[r2SCAN+rVV10] vanadium indium carbide (V2InC) (P63/mmc): cell volume per atom = 13.2 A^3/atom
[optB88-vdW] Nb2Ru3Al intermetallic (Cmmm): electronic DOS in a window of about ±0.2 eV centered on the Fermi energy = 0.655 states/eV per atom
[r²SCAN] ordered Mg0.5Cd0.5SnSb0.5As1.5 (Cm): ΔHf = -0.24 eV per atom
[r²SCAN] KRbLaAsSe4 (P2/m): avg. NN distance at the As site (6 neighbors) = 2.817 angstrom
[r²SCAN] hafnium germanide (Hf2Ge) (I4/mcm), +1.5% [001]/[110] shear strain: mean distance to the closest neighbouring atom = 2.756 angstrom, shortest Hf–X distance (X in the first shell) = 2.810 angstrom, distance from Hf to its farthest first-shell neighbor = 3.534 angstrom
[LDA] ordered Ba0.5Ca0.5S (P63/mmc): lowest ω_opt(Γ) (< 0 if imaginary) = 66.08 1/cm
[HSE06] CuAlTe2 (I-42d): computed E_gap = 2.19 eV [experimental value: band gap 2.06 eV (approximate)]
[MACE-MPA-0 (machine-learned potential)] PdAgC2 (P63/mmc) (remark: doubtful: it relaxed to a cell whose proportions differ from the given one's by over 8%; without LO-TO splitting): maximum zone-center phonon frequency (no LO-TO splitting) = 522 1/cm
[LDA+U] copper silver cobalt bromide (CuAgCoBr4) (I-4), [110] axis strained uniaxially by +1.5%: computed E_gap = 1.80 eV
[PBEsol] HfIn2Tl (I-4m2) (remark: without LO-TO splitting): maximum zone-center phonon frequency (no LO-TO splitting) = 150 1/cm
[HSE06] InPO4 (Cmmm), +1.8% [010]/[100] shear strain: mean distance to the closest neighbouring atom = 1.762 angstrom, shortest P–X distance (X in the first shell) = 1.624 angstrom, distance from P to its farthest first-shell neighbor = 1.816 angstrom
[r2SCAN+rVV10] CaMg2Ag4 (I4/mmm): cell volume per atom = 20.0 A^3/atom
[r2SCAN-L] B2 RhAl (Pm-3m), under biaxial strain of -1% in the (110) plane: electronic DOS in a window of about ±0.2 eV centered on the Fermi energy = 0.298 states/eV per atom, mean Fermi speed = 5.350 10⁵ m/s, E_strain = 3.337 meV/atom, average in-plane stress (σxx + σyy)/2 (tensile > 0) = -3.962 GPa
[PET-OMAD-S (machine-learned potential)] yttrium platinum antimonide (YPtSb) (F-43m): νH = 0.285, polycrystalline P-wave velocity = 4.252 km s⁻¹, S-wave velocity of the polycrystalline material = 2.332 km s⁻¹, Debye characteristic temperature from elastic data = 271.3 K [experimental value: longitudinal speed of sound 4.409 km/s (polycrystal, 92.4% dense, ultrasonic pulse echo), transverse speed of sound 2.512 km/s (polycrystal, 92.4% dense, ultrasonic pulse echo), Debye temperature 283 K (polycrystal, 92.4% dense, from elastic constants, from ultrasonic pulse-echo speeds of sound)]
[rSCAN] rubidium lutetium telluride (RbLuTe2) (P63/mmc): computed minimum vertical band gap = 2.559 eV
[PBEsol] InGaAl2N4 (R3m): computed E_gap = 1.01 eV
[MACE-MPA-0 (machine-learned potential)] MnFe2Co3 intermetallic (P4/mmm), under biaxial strain of -1.2% in the (110) plane: E_strain = 4.429 meV/atom, average in-plane stress (σxx + σyy)/2 (tensile > 0) = -5.142 GPa
[HSE06+D3] 3R-MoS2 (R3m), -1% uniaxial strain along [1-100]: cell volume per atom = 17.5 A^3/atom [experimental value: unstrained MoS2 (R3m): volume 17.73 Å³/atom (diffraction)]
[PBEsol] La2Al3Sn intermetallic (Pmm2): electronic DOS in a window of about ±0.2 eV centered on the Fermi energy = 0.423 states/eV per atom, intraband plasma frequency ωp (isotropic average) = 3.187 eV, direction-averaged ρλ = 23.64 10⁻¹⁶ Ω m²
[HSE06] HfPdAgAl intermetallic (F-43m), at 20 gigapascals: lowest ω_opt(Γ) (< 0 if imaginary) = 132.2 1/cm
[HSE06] ordered In0.6Al0.4P0.8As0.2 (Imm2): computed E_gap = 1.95 eV
[SevenNet-0+D3(BJ) (machine-learned potential)] strontium tantalum fluoride (SrTaF7) (P21/m): cell volume per atom = 13.5 A^3/atom
[Stillinger-Weber (force field)] cadmium telluride (CdTe), biaxially strained by +2% in the (111) plane, cell otherwise fixed: E_strain = 8.292 meV/atom, average in-plane stress (σxx + σyy)/2 (tensile > 0) = 1.886 GPa
[MVS] rock-salt NaCl (Fm-3m), +0.8% biaxial strain in the (110) plane: computed E_gap = 6.62 eV [experimental value: unstrained NaCl (NaCl structure, Fm-3m): band gap 8.5 eV (approximate value)]